DFT results

With HSE06, we obtain for K2CaSc2S5 [R3m] a theoretical direct gap Eg^dir of 2.02 eV.

With PBE0, we obtain for BeF₆HgRb₂ [Fm3̄m] a theoretical direct gap Eg^dir of 5.38 eV, a D_calc of 5.85 g/cc and an E_compound − E_competing phases of 178 meV per atom.

Calculations on Cu₂KNaO₄ [Pmmn] with HSE06 yield a theoretical direct gap Eg^dir of 3.12 eV.

With HSE06, we obtain for SnI₂ (tin(II) iodide) [C2/m] a theoretical direct gap Eg^dir of 2.39 eV. In the lab, SnI2 (layered 2H-PbI2 type (1T) monolayer, P-3m1) shows a band gap of 2.94 eV (monolayer, film, scanning tunnelling spectroscopy).

With HSE06, we obtain for AgBiP2Se6 [R-3] a theoretical direct gap Eg^dir of 2.06 eV. As measured, it has a smallest direct gap of 1.67 eV (20 K, micro-thermoreflectance).

With r²SCAN, we obtain for tetragonal MoO₆Pr₂ [I4₁/acd] (remark: 4f levels left out) a theoretical direct gap Eg^dir of 3.05 eV.

With HSE06, we obtain for BrCl₂CsSn perovskite [P4/mmm] a theoretical direct gap Eg^dir of 0.81 eV. Experimentally, BrCl2CsSn (alloy, Pm-3m) has a band gap of 2.42 eV (diffuse reflectance).

With r²SCAN+rVV10, we obtain for BaNNbO₂ [Pmc2₁] a theoretical direct gap Eg^dir of 1.86 eV.

With PBE, we obtain for AuCuF₇ [Imma] a theoretical direct gap Eg^dir of 0.30 eV.

With r²SCAN+rVV10, we obtain for CsNaSe₅Sn₂ [C2] a theoretical direct gap Eg^dir of 1.13 eV.

With HSE06, we obtain for InNOZn [Pmn2₁] a theoretical direct gap Eg^dir of 0.99 eV.

With HSE06, we obtain for layered antiperovskite Li7O2Br3 [I4/mmm] a theoretical direct gap Eg^dir of 6.22 eV.

With HSE06, we obtain for Ge₂O₆Pb [P312] a theoretical direct gap Eg^dir of 1.26 eV.

With HSEsol, we obtain for Ag₂Na₃Te₁₀Tm₅ [P3̄m1] (remark: 4f levels left out) a theoretical direct gap Eg^dir of 1.68 eV.

With r²SCAN+U, we obtain for beta-chromium phosphate a theoretical direct gap Eg^dir of 2.86 eV.

With HSE06, we obtain for N₅SiVZn₃ [P1] a theoretical direct gap Eg^dir of 3.20 eV.

Calculations on LiAlSe2 [P212121] with HSE06 yield a theoretical direct gap Eg^dir of 3.96 eV. In the lab, LiAlSe2 (Pna21) shows a band gap of 3.6 eV (powder, optical band gap).

Calculations on SmTe₂Tl [R3̄m] with HSE06 (remark: 4f levels left out) yield a theoretical direct gap Eg^dir of 1.82 eV.

With HSE06, we obtain for I₆Li₂Pt [R3̄] a theoretical direct gap Eg^dir of 2.10 eV.

Calculations on Li2BeCl4 [I-42m] with HSEsol yield a theoretical direct gap Eg^dir of 7.38 eV and a D_calc of 1.73 g/cc.

Calculations on TaON (tantalum oxynitride) [I4₁md] with HSE06 yield a theoretical direct gap Eg^dir of 3.07 eV. As measured, TaON (C2/m) has a smallest direct gap of 2.59 eV (powder, optical).

Calculations on CsSnI₃ (cesium tin iodide) [Pnma] with HSE06 yield a theoretical direct gap Eg^dir of 1.13 eV.

Calculations on AgBiPo₂ [Pnma] with HSE06 yield a theoretical direct gap Eg^dir of 0.43 eV.

With r²SCAN, we obtain for Ga₁₀GeO₂₀Pb₃ [C2/m] a theoretical direct gap Eg^dir of 3.61 eV.